Simulation summary

Hf2SnC MAX phase in P63/mmc, No. 194 by phonons alone in PBEsol, at 300 K => 300 K mean free path of conduction electrons 10.5 nm
trigonal InSnSbO6 in P312, No. 149 by DFT (r2SCAN) => net magnetic moment μ 0.00 Bohr magnetons per atom
monoclinic Pr2ScRhO6 in P21/c, No. 14 by DFT (r2SCAN) (remark: without LO-TO splitting) => top zone-centre optical mode 682 1/cm
tetragonal RbHgGeF6 in I4/mmm, No. 139 by hybrid DFT (HSE06) => volume per atom 37.6 A^3/atom
MoMn2B4 in Immm by DFT (r2SCAN) => calculated E_gap 0.00 eV
orthorhombic Ir6GeP2 in Immm, No. 71 by DFT (r2SCAN) => net magnetic moment μ 0.00 Bohr magnetons per atom
cubic LiMg2Al in Fm-3m, No. 225 by DFT (r2SCAN) => D_calc 1.79 g/cm³, cohesive energy (E_coh) 2.22 eV per atom, N(EF) 0.294 per eV per atom
BiMnCrTe4 in R3m by r2SCAN+rVV10 => net magnetic moment μ 1.14 Bohr magnetons per atom
chalcostibite-type CuSbSe2 by r2SCAN+rVV10 => net magnetic moment μ 0.00 Bohr magnetons per atom
hexagonal CaHgTl in P-6m2, No. 187 by DFT (PBEsol) => volume per atom 25.8 A^3/atom
cubic YbRhH3 in Pm-3m, No. 221 by the Hubbard-I limit (on PBEsol, with multiplets scaled to measurement) => valence state of the f-block ion (Hubbard-I limit) 2
tetragonal BaMg2Tl2 in I4/mmm, No. 139, element: Ba by PET-MAD, harmonic (on a structure that the potential relaxed and DFT didn't) => frequency of the softest zone-centre optic mode with a machine-learning interatomic potential (negative when imaginary) 52 1/cm, highest zone-centre mode wavenumber from an ML force field neglecting LO/TO splitting 211 1/cm, minimum phonon frequency over cell-doubling q-points with a machine-learned interatomic potential (negative values denote imaginary frequencies) 43 1/cm, most negative phonon frequency (MLIP, 0 if no imaginary modes) 0 1/cm, maximum phonon frequency (machine-learning potential) 217 1/cm, average phonon frequency from a machine-learning interatomic potential 115 1/cm
orthorhombic SrCa3Pt in Amm2, No. 38 by DFT (r2SCAN) => planar-surface αs 35 %, plasmonic quality factor −ε1/ε2 at 633 nm 1.24, optical reflectivity at a wavelength of 633 nm 68 %, daylight transmittance at a film thickness of 10 nm 58 %, 633 nm reflectivity contrast between light polarizations 5 points, median-to-maximum ratio of the plasma frequencies along the three principal axes 0.93
triclinic Cs2Ge2Br3Cl3 in P1, No. 1 by DFT (r2SCAN) => net magnetic moment μ 0.00 Bohr magnetons per atom
TlIn3I4 in Pmm2 by hybrid DFT (HSE06) => calculated E_gap 1.66 eV
Ac2CoAlO6 in Fm-3m, temperature: 300 by Boltzmann equation in PBEsol => PBEsol mean lattice thermal conductivity κL at room temperature 7.87 W/m-K